DFT results

1. AgBa2N in Cmcm: GGA-PBEsol volume 26.9 Å³ per atom
2. SnGe4S6 in F-43m: r²SCAN net magnetic moment 0.00 μB per atom
3. Y3ON in C2/m: r²SCAN density 5.50 g/cm³, energy above competing phases 99 meV/atom, cohesive energy 5.99 eV/atom, states at Fermi level 0.42 per eV per atom
4. Nb3TiTe3I5(0 0 1) slab in Cm: r2SCAN+rVV10 (remark: may be polar) surface energy 0.47 J/m²
5. Ta2WSi6 in I4/mmm, (102) surface: r2SCAN+rVV10 surface energy 2.70 J/m²
6. MnY2O5(0 0 1) slab in C2/m: r²SCAN surface energy 1.27 J/m²
7. Ac8Y7TmO24 in P-1: the Hubbard-I limit (on PBEsol, with multiplets scaled to measurement) f ion's valence in the Hubbard-I limit 3, energy to bring an electron from the filled bands into the f shell, in the Hubbard-I limit 5.5 eV
8. delafossite CoCuO2: PBEsol with ACBN0's U's mean U of the most electronegative anion's p shell by ACBN0 5.0 eV
9. Sn2InCa in P4/mmm: r²SCAN shear modulus 15 GPa, Young's modulus 41 GPa
10. Co3AlO6 in R3, temperature: 300, grain: 20: Boltzmann equation in r2SCAN mean lattice thermal conductivity at 300 K by the Boltzmann equation in r2SCAN 61.92 W/(m K), lattice thermal conductivity in its worst direction at 300 K by the Boltzmann equation in r2SCAN 59.45 W/(m K), ratio of the best direction's lattice thermal conductivity to the worst's at 300 K by the Boltzmann equation in r2SCAN 1.12, mean width of the phonons, as a share of their frequency, at 300 K by the Boltzmann equation in r2SCAN 0.34 %, share of the lattice thermal conductivity that is tunnelling between modes at 300 K by the Boltzmann equation in r2SCAN 0.21 %, mean lattice thermal conductivity in r2SCAN at 300 K in grains of 20 nm 12.1 W/(m K)
11. BeCo3Si4 in R-3m: r²SCAN density 5.38 g/cm³, energy above competing phases 26 meV/atom, cohesive energy 4.97 eV/atom, states at Fermi level 0.43 per eV per atom
12. Lu5Y5Ni4Pt4Au2Sn2Bi4Sb4 in I-4, temperature: 300: Boltzmann equation in r2SCAN mean width of the phonons, as a share of their frequency, in r2SCAN at 300 K 0.9 %, share of the lattice thermal conductivity that is tunnelling between modes at 300 K by the Boltzmann equation in r2SCAN 11.00 %